DFT results

Q: What does DFT-HSE06 give for copper germanium selenide [Cc, No. 9]?
A: The calculated least direct gap is 0.60 eV, the density is 5.53 g/cm³ and the energy above competing phases is -18 meV/atom.
Experiment gives it a band gap of 0.81 eV (300 K, optical absorption edge). Experiment gives Cu2GeSe3 (tetragonal) a density of 5.57 g/cm³ (directly measured).

Task: estimate the an optimally tuned hybrid with spin-orbit coupling result for Ba₂Sc₂O₅ [Pbam, No. 55].
Answer: calculated band gap 4.87 eV

Q: What does DFT-r2SCAN give for the (213) surface of Ag2ZnSiO4 [I-4]?
A: The surface energy is 0.83 J/m2.

Q: What does DFT-r2SCAN give for FeCo₂Al₂ [I4/mmm, No. 139]?
A: The bulk modulus is 164 GPa.

Q: What does DFT-r2SCAN give for Eu₃SnO [Pm3̄m, No. 221]?
A: The calculated band gap is 0.00 eV.

Q: What does r²SCAN, averaged at 300 K, over all directions give for scheelite-type calcium selenate?
A: The mean hole mass is 7.58 mₑ.

Q: What does learned potential, on a structure that it relaxed and DFT didn't give for a hexagonal MnNiGa(101̄2) slab [P6₃/mmc, No. 194] (slab: large)?
A: The adsorption energy of O by a learned potential, on a structure that it relaxed and DFT didn't is -0.344 eV.

Task: estimate the r²SCAN+rVV10, quasi-harmonic to first order result for HfTiN₂ [R3̄m, No. 166].
Answer: mean linear thermal expansion at 300 K by r2SCAN 6.7 10⁻⁶/K, mean linear thermal expansion from 300 to 1000 K by r2SCAN 8.0 10⁻⁶/K, mean Grüneisen parameter at 300 K by r2SCAN 1.79 and thermal pressure coefficient at 300 K by r2SCAN 5.47 MPa/K

Task: estimate the r²SCAN+rVV10 result for ErTl₇ [P4/mmm, No. 123].
Answer: shear modulus 12 GPa and Young's modulus 33 GPa

Task: estimate the r²SCAN+rVV10 result for the (001) surface of SrSn3Se4 [Pm] (remark: may be polar).
Answer: surface energy 0.39 J/m2

Task: estimate the DFT-r2SCAN result for BaCrTeO₆ [C2, No. 5].
Answer: net magnetic moment 0.00 μB/atom

Task: estimate the the study of a defect (r²SCAN+rVV10, against HSE06's band edges) result for In substituting for Mg (In_Mg) in MgCd₂ZnSe₄ [I4̄, No. 82].
Answer: defect's formation energy in mid-gap, under the growth that favours it -0.35 eV and defect's formation energy in mid-gap on its cheapest site, under the growth that favours it -0.35 eV